First-principles data

Formula, Symmetry, Case, Theory, Remark, Result, expt.
Co2Hf4NiPd, "Pmm2, orthorhombic", superlattice with a 1 + 1 repeat, PET-OMat-S (machine-learned potential), -, volume 16.7 Å³ per atom, -
Hf4IrNi2Zn, "R-3m, rhombohedral", -, MACE-MPA-0 (machine-learned potential), -, shear modulus (Hill average) 36.42 GPa; Young's modulus (Hill average) 100.8 GPa; elastic constant C11 220.8 GPa; elastic constant C12 126.6 GPa; elastic constant C13 111.5 GPa; elastic constant C33 175.2 GPa, -
ordered In0.5Ga0.5P0.5As0.25Sb0.25, "P-4, tetragonal", superlattice with a 2 + 2 repeat, LDA, doubtful: it includes the strain energy of another functional's geometry, formation energy -0.20 eV per atom, -
TaTi, P4/nmm, 4 + 4 superlattice, r²SCAN, -, density 10.78 g/cm³; mean distance to the nearest neighbour 2.826 Å; lattice constant a 3.338 Å; lattice constant c 12.65 Å; mean distance from Ta to its 8 nearest neighbours 2.863 Å; mean distance from Ti to its 8 nearest neighbours 2.821 Å, -
S2Se2SnZr, "P-4, tetragonal", superlattice with a 2 + 2 repeat, PBEsol, doubtful, mean electronic relative permittivity 7.203; long-wavelength refractive index (mean over directions) 2.684, -
Al3Co2Mo, "P4/mmm, tetragonal", -, SevenNet-l3i5 (machine-learned potential), -, volume 12.8 Å³ per atom, -
Ir5Ta, "C2/m, monoclinic", -, PBEsol, -, formation energy -0.35 eV per atom, -
ordered HfRuSi0.5Ge0.5, "P-6m2, hexagonal", superlattice with a 2 + 2 repeat, r²SCAN, -, density of states within about 0.4 eV of the Fermi level 0.599 states/eV per atom, -
Ga2Pt4VZr, "P-6m2, hexagonal", superlattice with a 1 + 1 repeat, HSE03, -, density of states within about 0.4 eV of the Fermi level 0.338 states/eV per atom, -
GaTeSiAs, -, "sheet, two layers, turned 180°, Te over Si", rev-vdW-DF2, doubtful, electron affinity 4.70 eV, -
CoMn, "Cmcm, orthorhombic", -, PBEsol, -, density of states within about 0.4 eV of the Fermi level 1.222 states/eV per atom, -
CrMoP2, "P-3m1, trigonal", superlattice with a 3 + 3 repeat, PBEsol, -, volume 13.1 Å³ per atom, -
NiPtTi4, "P4/mmm, tetragonal", superlattice with a 1 + 1 repeat, HSE06, -, volume 15.1 Å³ per atom, -
AuHf2In, "I4/mmm, tetragonal", -, SOGGA, -, formation energy -0.37 eV per atom, -
SrCoPdGa, Pmm2, 1 + 1 superlattice, r²SCAN, -, mean distance from Co to its 6 nearest neighbours 2.501 Å, -
A15 SnV3, "Pm-3n, cubic", -, PET-MAD-S 1.6 (machine-learned potential), -, volume 15.0 Å³ per atom, volume 15.35 Å³/atom (diffraction)
ordered Sr2Ag2As0.5P0.5Bi, "P3m1, trigonal", superlattice with a 1 + 1 repeat, r²SCAN, -, reflectance at 589 nm 44.07 %; refractive index at 589 nm 4.663; extinction coefficient at 589 nm 1.131; refractive index at 193 nm 1.484; extinction coefficient at 193 nm 1.662, -
Al4GdIn2Y, "P4/mmm, tetragonal", superlattice with a 2 + 2 repeat, PBEsol, -, magnetic moment 0.87 μB per atom, -
ScGaInAlN4, Pm, 1 + 1 superlattice, DD-r2SCANH, "doubtful: the cells may differ in a second way, such as a distortion that only some of them made, so their differences needn't come from the stated change", calculated band gap 3.17 eV, -
GeMg2O6Ti, "C2/m, monoclinic", superlattice with a 1 + 1 repeat, rigid-ion Morse (force field), -, highest zone-centre vibration of the computed cell 834.1 cm⁻¹, -
BiHfSb, "Pma2, orthorhombic", superlattice with a 2 + 2 repeat, PBEsol, -, formation energy -0.24 eV per atom, -
ordered Hg0.75Zn0.25Se0.25S0.25Te0.5, "P3m1, trigonal", superlattice with a 2 + 2 repeat, r²SCAN, -, density 7.170 g/cm³; mean distance to the nearest neighbour 2.598 Å; lattice constant a 4.380 Å; lattice constant c 28.82 Å; mean distance from S to its 4 nearest neighbours 2.594 Å; mean distance from Se to its 4 nearest neighbours 2.663 Å, -
Hf2Nb4ScZr, "Cmm2, orthorhombic", superlattice with a 1 + 1 repeat, r²SCAN, -, volume 20.4 Å³ per atom, -
AgCuP2Rb4, "C2/m, monoclinic", superlattice with a 1 + 1 repeat, r²SCAN, -, hole mass (harmonic mean over directions) 1.875 m_e, -
fluorite-type nickel disilicide, -, -, rSCAN, -, volume 13.0 Å³ per atom, volume 13.17 Å³/atom (diffraction)
Zr4Co4NiPd, Pmmn, 2 + 2 superlattice, r²SCAN, -, density of states within about 0.4 eV of the Fermi level 0.967 states/eV per atom, -
CaClSTl, -, "free-standing 2D crystal, two monolayers in the same orientation, thallium above sulfur", r2SCAN+rVV10, -, lattice constant a 4.037 Å; mean distance to the nearest neighbour 2.805 Å; height between the outermost atoms 12.86 Å; spacing of the two layers' centres 8.053 Å, -
LaRh2Si2N, I4/mmm, -, r²SCAN, -, calculated band gap 0.00 eV, -
wurtzite gallium phosphide, -, -, r²SCAN, -, elastic constant C44 47.58 GPa; Poisson's ratio (Hill average) 0.231; Vickers hardness (empirical estimate) 8.778 GPa; longitudinal speed of sound in a polycrystal 6.340 km/s; transverse speed of sound in a polycrystal 3.750 km/s; elastic Debye temperature 453.9 K, "GaP (F-43m): Poisson's ratio 0.31 (single crystal), microindentation hardness 9.2 GPa (300 K), longitudinal speed of sound 6.32 km/s (298 K), transverse speed of sound 3.75 km/s; GaP (cubic, F-43m): Debye temperature 445 K (300 K)"
F2RbTl, "Pmma, orthorhombic", superlattice with a 4 + 4 repeat, r2SCAN+rVV10, -, electron effective mass 0.51 electron masses, -
ordered Ba0.5Sr0.5AuSi, "P-6m2, hexagonal", superlattice with a 3 + 3 repeat, SevenNet-l3i5 (machine-learned potential), -, volume 26.5 Å³ per atom, -
cubic perovskite strontium germanate, -, -, HISS, -, volume 10.7 Å³ per atom, "SrGeO3 (C2/c): volume 15.91 Å³/atom (293 K, diffraction)"